| Crystal | Symmetry | System | expt. | Functional | Remark | Result |
|---|---|---|---|---|---|---|
| monoclinic CaCuF5 | C2/c | point defect Y_Ca, 1-in-4 replacement | - | WC | not the ground state; doubtful: the moment doesn't fit the electron count, so bands are partly filled on this k-mesh | net magnetic moment of the simulation cell (spin only) 6.129 μB; largest atomic spin magnetic moment 0.938 μB |
| GaAl6P6As | R3m | - | - | r2SCAN | - | lattice constant a 3.892 Å; lattice constant c 66.72 Å |
| monoclinic BaSe2O5 | C2/c | nanosheet, thickness of 2 layers | - | rVV10 | doubtful | harmonic average of the effective mass of holes over crystal directions 3.648 m₀ |
| ZrSe2 | P-6m2 | sheet, 3 layers | ZrSe2 (P-3m1): work function 5.22 eV (single crystal, (001) face, photoemission) | LDA | doubtful | work function φ 5.9 eV |
| delafossite LaCuO2 | R-3m | vanadium substituting for Cu, 1-in-8 replacement | - | r2SCAN | - | theoretical largest spacing between adjacent energy levels near the Fermi level 0.683 eV; theoretical HOMO-LUMO energy gap ΔEHL 0.683 eV |
| orthorhombic BeZnSe2(010) slab | Pmn21 | 7.6 Å slab | - | PBEsol | - | theoretical smallest direct gap 2.613 eV |
| trigonal RaSr2S3(10-10) slab | P-3m1 | 11.3 Å slab | - | r2SCAN | - | theoretical VBM–CBM gap 1.1 eV |
| WMo2Se4Te2 | - | nanosheet | - | r2SCAN | - | lattice constant a 3.400 Å; cell length b 17.62 Å; vertical distance between the top and bottom atoms 3.550 Å |
| trigonal BaSc2S3(11-20) slab | P-3m1 | 5.7 Å slab | - | r²SCAN+SOC | - | surface energy σ 0.8 J/m2 |
| Cu3GeO4 | Pmn21 | - | - | PBEsol | - | minimum optical phonon frequency ω_min at the Γ point (imaginary modes negative) 49.04 cm^-1 |
| tetragonal La5AgZn4(110) slab | P4/mmm | 10.5 Å slab | - | r2SCAN | doubtful: the cells may differ in a second way, such as a distortion that only some of them made, so their differences needn't come from the stated change | work function φ 2.9 eV |
| monoclinic ordered Mg0.25Cd0.75S0.75Te0.25 | Cm | point defect Sb_Te (next to 3 Cd and 1 Mg), 1-in-4 replacement | - | r2SCAN | - | substitution energy E_sub 1.8 eV |
| V2MoO6 | P42/mnm | (001) surface, 8.2 Å film | - | HSE06 | - | work function φ 4.2 eV |
| chalcopyrite AgInS2 | I-42d | Ti substituting for In, 1 in 10 | - | r2SCAN | - | lattice constant a 5.870 Å; lattice constant c 11.34 Å; ⟨d⟩ from the doped site to its 4 NNs 2.354 Å; ΔV/V (per-atom volumes) -0.818 % |
| tetragonal RhAl2Cu2 | P4/m | - | - | PBEsol | - | formation enthalpy -0.4 eV per atom |
| tetragonal KLi2SbSe4(100) slab | I-42m | 3.5 Å slab | - | r2SCAN | - | EA 3.8 eV |